DFT results

zinc-blende beryllium sulfide, ε_[110] = +1%, uniaxial | PET-OMAD-S (machine-learned potential) | volume 14.2 Å³/atom
SnCl4 (tin(IV) chloride) (space group I4/mmm, no. 139) | MACE-MPA-0+D3(BJ) (machine-learned potential) | volume 26.7 Å³/atom
NiSi2 (nickel disilicide) (space group Fm-3m, no. 225) | GFN1-xTB (tight binding) | volume 15.0 Å³/atom; vs experimental value: volume 13.17 Å³/atom (diffraction)
InGaN2 (space group P-4m2, no. 115) | DFT (PBEsol) | volume 13.3 Å³/atom
ScYGaN3 (space group P3m1, no. 156) | PET-OMAD-S (machine-learned potential) | volume 11.6 Å³/atom
Mg8Pb3Ge (space group Pm-3m, no. 221) | DFT (PBEsol) | volume 25.2 Å³/atom
Nb2AsP3 (space group Cm, no. 8) | DFT (PBEsol) | volume 16.2 Å³/atom
B1 rubidium chloride | DFT (PBEsol) | volume 35.0 Å³/atom; vs experimental value: volume 35.60 Å³/atom (diffraction)